Simulation summary

Formula	Space group	System	experimental value	Theory	Remark	Mean atomic volume [Å³/atom]
K5AgO2Po	P4/mmm	-	-	HSE06	-	30.9
Hf₃ZrRu₄ intermetallic	C2/m	-	-	PBEsol	-	16.6
WIr₃Co₂ intermetallic	C2/m	-1.5% uniaxial strain along [001]	-	MACE-MPA-0 (machine-learned potential)	-	13.6
Lu₂O₃ (lutetium oxide)	Cmcm	-1% biaxial strain in the (010) plane	unstrained Lu2O3 (I213): volume 13.94 Å³/atom (diffraction)	r2SCAN	-	12.5
CuAuBiSn₂ intermetallic	P3m1	-	-	LDA	-	22.4
Ag2IrCl6	R-3	-	-	LDA	-	20.4
NiCuAl₂ intermetallic	P4/mmm	+2% biaxial strain in the (001) plane	-	HSE06	-	12.7
tetragonal LaVO₄	I4₁/amd	-	LaVO4 (P21/c): volume 13.91 Å³/atom (diffraction)	r2SCAN	-	15.2
UOsGa5	P4/mmm	+1% biaxial strain in the (100) plane	-	CHGNet 0.3.0 (machine-learned potential)	-	18.4
C₈H₁₈N₂O₄	C2/m	at 1.5 GPa	C8H18N2O4 (C2/m) at ambient pressure: volume 8.38 Å³/atom (298 K, diffraction)	rVV10	-	7.5
CsInMo₂O₈ (cesium indium molybdenum oxide)	P3̄m1	+1.2% uniaxial strain along [11-20]	-	r2SCAN	-	20.3
Mn₂GeSe₄	I4̄2m	-	Mn2GeSe4 (Pnma): volume 23.35 Å³/atom (diffraction)	r2SCAN	doubtful: it relaxed to a cell whose proportions differ from the given one's by over 8%	26.4
TaMoS2Se2	R3m	-	-	rev-vdW-DF2	-	19.7
EuIrPb intermetallic	P4/nmm	at 4 GPa	-	CHGNet 0.3.0 (machine-learned potential)	-	24.8
Ca₂Au₂Ag₃ intermetallic	C2/m	-	-	r2SCAN	-	21.8
TiMoNiAl₅ intermetallic	P2	-	-	PET-OMat-S (machine-learned potential)	-	14.8
3R-Ta2CS2	R-3m	-	-	rVV10	-	16.3
MgV₄Co₅ intermetallic	P4/mmm	-	-	r2SCAN	-	12.4
GdVO4	I41/amd	-0.8% uniaxial strain along [001]	unstrained GdVO4 (I41/amd): volume 13.86 Å³/atom (293 K, diffraction)	MACE-MPA-0+D3(BJ) (machine-learned potential)	-	14.0
C₇H₈P₄Te	P2₁	-	-	r2SCAN+D3(BJ)	-	13.1
C₁₈H₁₂Br₄	P1̄	at 4 GPa	-	r2SCAN+D4	-	10.4
YZnPb intermetallic	P6₃/mmc	-1.5% biaxial strain in the (11-20) plane	-	PBEsol	-	22.8
CeAu4ZnGa	P4/nmm	-	-	PBEsol	-	18.3
C15H30InN3O3S3	P-1	at 1.5 GPa	-	PET-MAD-S 1.6+D3(BJ) (machine-learned potential)	-	8.8
In₁₂C₂P₃N	P1	+1.2% biaxial strain in the (001) plane	-	r2SCAN	-	20.8
WNi₄Al₃ intermetallic	I4/mmm	+1% uniaxial strain along [001]	-	PBEsol	-	12.3
GeF4	C2/c	+1% biaxial strain in the (010) plane	unstrained GeF4 (I-43m): volume 16.50 Å³/atom (diffraction)	rVV10	-	14.5
LaMn₂SiGeC	P4mm	-	-	PBEsol	-	13.9
FeCoPtPd intermetallic	Pmmm	-	-	EAM (force field)	-	13.0
ZnGaSnBi₃ intermetallic	Imm2	-	-	r2SCAN	-	33.9
Ca₅Bi₂O₂ (calcium bismuth oxide)	P4/mmm	+3.6% biaxial strain in the (001) plane	-	PET-MAD-S 1.6 (machine-learned potential)	-	25.7
Nb₃CrAl₂Ge₂ (niobium chromium aluminum germanide)	P3m1	-	-	PET-OMat-S (machine-learned potential)	not the ground state	16.6